* RuO2 (ruthenia) (P4_2/mnm): GFN1-xTB (tight binding) mean atomic volume 10.6 Å³ per atom; vs expt.: volume 10.45 Å³/atom (diffraction)
* 2H-tungsten(IV) selenide: GFN1-xTB (tight binding) mean atomic volume 18.9 Å³ per atom; vs expt.: volume 20.26 Å³/atom (diffraction)
* GeSi2N4 (Imma): WC mean atomic volume 8.9 Å³ per atom
* half-Heusler BiPtLu: CHGNet 0.3.0 (machine-learned potential) mean atomic volume 24.8 Å³ per atom
* SrCaZrTiO6 (Pmm2): rigid-ion Morse (force field) mean atomic volume 13.0 Å³ per atom
* Ti3TaSi4 (Pmmm), at 3 GPa: r²SCAN mean atomic volume 14.5 Å³ per atom
* CoNi2Cu4 (Imm2), +0.75% uniaxial strain along [010]: PBE mean atomic volume 11.5 Å³ per atom
* 1T-stannic selenide, -1.5% uniaxial deformation along [0001]: PBE+D3(BJ) mean atomic volume 25.3 Å³ per atom; vs expt.: unstrained SnSe2 (P-3m1): volume 25.64 Å³/atom (diffraction)
* TiSiO4 (titanium orthosilicate) (Cmmm), at 5 GPa: PET-OMAD-S+D3(BJ) (machine-learned potential) mean atomic volume 8.8 Å³ per atom
* Al8C3N4 (R-3m), at 5 GPa: MACE-MPA-0 (machine-learned potential) mean atomic volume 11.1 Å³ per atom; vs expt.: Al8C3N4 (R-3m) at ambient pressure: volume 10.93 Å³/atom (diffraction)
* MgZnTe2 (P3m1): revPBE mean atomic volume 32.8 Å³ per atom
* InCo2Y2 (P4/mbm): PBE mean atomic volume 20.0 Å³ per atom
* Janus SnSSe (P3m1): PBE+D3(BJ) mean atomic volume 24.0 Å³ per atom
* Ge2SiN4 (P21/m): MACE-MPA-0 (machine-learned potential) mean atomic volume 11.9 Å³ per atom
* PtMnSe2 (P-3m1): SevenNet-0 (machine-learned potential) mean atomic volume 19.4 Å³ per atom
* AlTa2CN2 (Pm): MACE-MPA-0 (machine-learned potential) mean atomic volume 11.2 Å³ per atom